DFT results

With r²SCAN+D3, we obtain for B1 HfC a volume of 12.4 Å3/atom. With revPBE, we obtain for KSi2P3 [C2/c, No. 15] a volume of 23.8 Å3/atom. Experimentally, KSi2P3 (C2/c) has a volume of 22.44 Å³/atom (296 K, diffraction). With r2SCAN meta-GGA, we obtain for Cs2ZnSn3Se8 [P212121] a volume of 34.4 Å3/atom. When Cs2ZnSn3Se8 (P212121) is measured, the volume is 32.44 Å³/atom (293 K, diffraction). Calculations on zinc-blende GaP [F-43m, No. 216] with r2SCAN meta-GGA yield a volume of 20.2 Å3/atom. Experimentally, GaP (F-43m) has a volume of 20.24 Å³/atom (diffraction). Calculations on zinc-blende AlP [F-43m, No. 216] with GGA-PBEsol yield a volume of 20.5 Å3/atom. With vdW-DF-cx, we obtain for B2 TlCl a volume of 27.1 Å3/atom. Measurements on it find a volume of 29.68 Å³/atom (diffraction). Calculations on 1T-PdTe2 with DFT-LDA yield a volume of 23.4 Å3/atom. When it is measured, the volume is 23.90 Å³/atom (113 K, diffraction). With r²SCANh, we obtain for berthierite (FeSb2S4) a volume of 22.8 Å3/atom. When it is measured, the volume is 21.65 Å³/atom (diffraction). Calculations on TiS3 [P21/m] with HSEsol yield a volume of 18.3 Å3/atom. In experiments on it, the volume is 18.12 Å³/atom (293 K, diffraction). With PBE+U, we obtain for lacunar spinel GaV4Se8 [F-43m] a volume of 22.1 Å3/atom. When it is measured, the volume is 20.02 Å³/atom (diffraction). With HSE06 hybrid DFT, we obtain for hexagonal La2O2S [P-3m1, No. 164] a volume of 19.7 Å3/atom. In the lab, La2O2S (P-3m1) shows a volume of 19.70 Å³/atom (diffraction). With revTPSS, we obtain for orthorhombic YFeO3 [Pnma, No. 62] a volume of 11.2 Å3/atom. Experiment gives it a volume of 11.19 Å³/atom (diffraction). With vdW-DF3-opt2, we obtain for L12 NbRh3 a volume of 14.5 Å3/atom. Experimentally, it has a volume of 14.34 Å³/atom (diffraction). Calculations on Na2Ti2Sb2O [I4/mmm, No. 139] with r²SCANh yield a volume of 20.5 Å3/atom. In the lab, it shows a volume of 20.40 Å³/atom (diffraction). With vdW-DF-cx, we obtain for HfAu [P4/nmm, No. 129] a volume of 18.9 Å3/atom. With r2SCAN meta-GGA, we obtain for WOF4 [P-1, No. 2] a volume of 14.7 Å3/atom. Experimentally, WOF4 (C2/m) has a volume of 14.86 Å³/atom (diffraction).